{"compound": "Hf6C5N", "space_group": "#164", "method": "DFT (PBEsol)", "average DOS within approximately ±0.4 eV of the Fermi level [states/eV per atom]": 0.156}
{"compound": "pyrite-type PdSe2", "method": "r2SCAN+rVV10", "average DOS within approximately ±0.4 eV of the Fermi level [states/eV per atom]": 0.574}
{"compound": "W3VS7Se", "space_group": "#156", "system": "-2% biaxial strain in the (0001) plane", "method": "PBE+D3(BJ)", "average DOS within approximately ±0.4 eV of the Fermi level [states/eV per atom]": 0.204, "spin polarisation near the Fermi level [%]": -13.98, "maximum spin magnetic moment on a single atom [μB]": 0.516, "energy relative to the unstrained structure [meV per atom]": 12.98, "mean in-plane stress (negative in compression) [GPa]": -5.949}
{"compound": "Mn2HgS3", "space_group": "P3m1", "method": "DFT (PBE)", "average DOS within approximately ±0.4 eV of the Fermi level [states/eV per atom]": 0.247, "spin polarisation near the Fermi level [%]": -15.98, "maximum spin magnetic moment on a single atom [μB]": 4.312}
{"compound": "Ir2Al9", "space_group": "#14", "system": "-1.2% uniaxial strain along [001]", "method": "DFT (PBE)", "average DOS within approximately ±0.4 eV of the Fermi level [states/eV per atom]": 0.221, "energy relative to the unstrained structure [meV per atom]": 1.482, "uniaxial tensile stress (negative in compression) [GPa]": -2.430}
{"compound": "NbTi3O8", "space_group": "C2/m", "system": "+1.2% biaxial strain in the (100) plane", "method": "DFT (r2SCAN)", "remark": "doubtful: the average over energy may be far from the value at the Fermi level itself, and can even change the other way", "average DOS within approximately ±0.4 eV of the Fermi level [states/eV per atom]": 0.368}
{"compound": "In4Al2N3P3", "space_group": "#8", "method": "vdW-DF-cx", "average DOS within approximately ±0.4 eV of the Fermi level [states/eV per atom]": 0.108}
{"compound": "W2Zr2S5Se3", "space_group": "#156", "method": "GFN1-xTB (tight binding)", "remark": "doubtful: it relaxed to a cell whose proportions differ from the given one's by over 8%", "average DOS within approximately ±0.4 eV of the Fermi level [states/eV per atom]": 0.299, "modulus of rigidity (Hill average) [GPa]": 22.70, "Young's modulus (Voigt–Reuss–Hill average) [GPa]": 60.00, "second-order elastic constant C11 [GPa]": 142.6, "second-order elastic constant C12 [GPa]": 51.53, "second-order elastic constant C13 [GPa]": 17.02}
{"compound": "W3SnS7Se", "space_group": "#156", "system": "on the lattice of W3VS7Se", "method": "DFT (LDA)", "average DOS within approximately ±0.4 eV of the Fermi level [states/eV per atom]": 0.138}
{"compound": "Cu3O4", "space_group": "#141", "method": "DFT (PBEsol)", "average DOS within approximately ±0.4 eV of the Fermi level [states/eV per atom]": 0.756}
{"compound": "Zr4Ti3N7", "space_group": "#12", "system": "-2% biaxial strain in the (001) plane", "method": "DFT (PBEsol)", "average DOS within approximately ±0.4 eV of the Fermi level [states/eV per atom]": 0.351, "energy relative to the unstrained structure [meV per atom]": 14.89, "mean in-plane stress (negative in compression) [GPa]": -11.05}
{"compound": "FeNiSn2", "space_group": "P6/mmm", "system": "at 6 GPa", "method": "DFT (PBE)", "average DOS within approximately ±0.4 eV of the Fermi level [states/eV per atom]": 0.713, "spin polarisation near the Fermi level [%]": -23.46, "maximum spin magnetic moment on a single atom [μB]": 1.656}
{"compound": "HfNbAlC", "space_group": "P-3m1", "method": "DFT (r2SCAN)", "average DOS within approximately ±0.4 eV of the Fermi level [states/eV per atom]": 0.326}
{"compound": "antiperovskite Mn3GaC", "space_group": "#221", "system": "spins ferromagnetic", "method": "DFT (r2SCAN)", "average DOS within approximately ±0.4 eV of the Fermi level [states/eV per atom]": 0.726, "spin polarisation near the Fermi level [%]": -15.84, "maximum spin magnetic moment on a single atom [μB]": 2.791, "experiment": "Mn3GaC (cubic, Pm-3m): ordered moment 1.8 μB (for Mn, 4.2 K)"}
{"compound": "TaVO4", "space_group": "#65", "system": "spins alternating (001) planes", "method": "DFT (PBE)", "remark": "doubtful", "average DOS within approximately ±0.4 eV of the Fermi level [states/eV per atom]": 0.648}
{"compound": "Ti3Hf3Al2C4", "space_group": "#164", "system": "on the lattice of Ti3Nb3Al2C4", "method": "DFT (PBEsol)", "average DOS within approximately ±0.4 eV of the Fermi level [states/eV per atom]": 0.282}
{"compound": "Hf8C5", "space_group": "#166", "system": "+1% biaxial strain in the (0001) plane", "method": "DFT (LDA)", "average DOS within approximately ±0.4 eV of the Fermi level [states/eV per atom]": 0.420}
{"compound": "NbSnMo2S8", "space_group": "#187", "method": "DFT (LDA)", "average DOS within approximately ±0.4 eV of the Fermi level [states/eV per atom]": 0.260}
{"compound": "Zr2Sn3Se10", "space_group": "#12", "system": "+2% biaxial strain in the (100) plane", "method": "PBE+D3(BJ)", "remark": "doubtful", "average DOS within approximately ±0.4 eV of the Fermi level [states/eV per atom]": 0.256}
{"compound": "PtSSe", "space_group": "#164", "system": "P-3m1 order with 12% unlike pairs", "method": "r2SCAN+D3(BJ)", "remark": "doubtful", "average DOS within approximately ±0.4 eV of the Fermi level [states/eV per atom]": 0.165}
{"compound": "IrPtNi6Si8", "space_group": "#6", "system": "+1.2% biaxial strain in the (001) plane", "method": "DFT (PBEsol)", "average DOS within approximately ±0.4 eV of the Fermi level [states/eV per atom]": 0.278, "energy relative to the unstrained structure [meV per atom]": 3.346, "mean in-plane stress (negative in compression) [GPa]": 3.497}
{"compound": "TaVSe5", "space_group": "C2/m", "method": "PBE+U", "average DOS within approximately ±0.4 eV of the Fermi level [states/eV per atom]": 0.407, "spin polarisation near the Fermi level [%]": 30.67, "maximum spin magnetic moment on a single atom [μB]": 1.819}
{"compound": "W2VN3", "space_group": "#12", "method": "LDA (VWN)", "average DOS within approximately ±0.4 eV of the Fermi level [states/eV per atom]": 0.666, "maximum spin magnetic moment on a single atom [μB]": 1.030}
{"compound": "FeP", "space_group": "#62", "system": "on the lattice of FeAs", "method": "DFT (PBE)", "average DOS within approximately ±0.4 eV of the Fermi level [states/eV per atom]": 0.573, "maximum spin magnetic moment on a single atom [μB]": 1.314, "experiment": "unstrained FeP (orthorhombic MnP-type, Pnma): ordered moment 0.4 μB (for Fe, neutron powder diffraction)"}
{"compound": "Ti3Ta3Al2C4", "space_group": "#156", "system": "+1% biaxial strain in the (10-10) plane, other dimensions held", "method": "DFT (PBEsol)", "average DOS within approximately ±0.4 eV of the Fermi level [states/eV per atom]": 0.314, "energy relative to the unstrained structure [meV per atom]": 4.003, "mean in-plane stress (negative in compression) [GPa]": 4.704}
{"compound": "RuCoNi2Si8", "space_group": "#8", "method": "DFT (r2SCAN)", "average DOS within approximately ±0.4 eV of the Fermi level [states/eV per atom]": 0.253}
{"compound": "W3TaSe6Te2", "space_group": "#187", "method": "optB88-vdW", "average DOS within approximately ±0.4 eV of the Fermi level [states/eV per atom]": 0.235}
{"compound": "TaNb5Mo6Al4", "space_group": "#5", "system": "+2.4% biaxial strain in the (001) plane", "method": "DFT (r2SCAN)", "remark": "doubtful", "average DOS within approximately ±0.4 eV of the Fermi level [states/eV per atom]": 0.812}
{"compound": "Cd2NiH4", "space_group": "#65", "system": "on the lattice of Mg2NiH4", "method": "DFT (PBEsol)", "average DOS within approximately ±0.4 eV of the Fermi level [states/eV per atom]": 0.112}
{"compound": "NbWTe4", "space_group": "#31", "method": "r2SCAN+rVV10", "average DOS within approximately ±0.4 eV of the Fermi level [states/eV per atom]": 0.346}
{"compound": "Fe2PtCo", "space_group": "#25", "method": "DFT (PBEsol)", "average DOS within approximately ±0.4 eV of the Fermi level [states/eV per atom]": 1.045, "spin polarisation near the Fermi level [%]": -36.73, "maximum spin magnetic moment on a single atom [μB]": 2.696}
{"compound": "MnFe2Ga", "space_group": "#139", "method": "DFT (PBEsol)", "average DOS within approximately ±0.4 eV of the Fermi level [states/eV per atom]": 0.839, "maximum spin magnetic moment on a single atom [μB]": 2.271}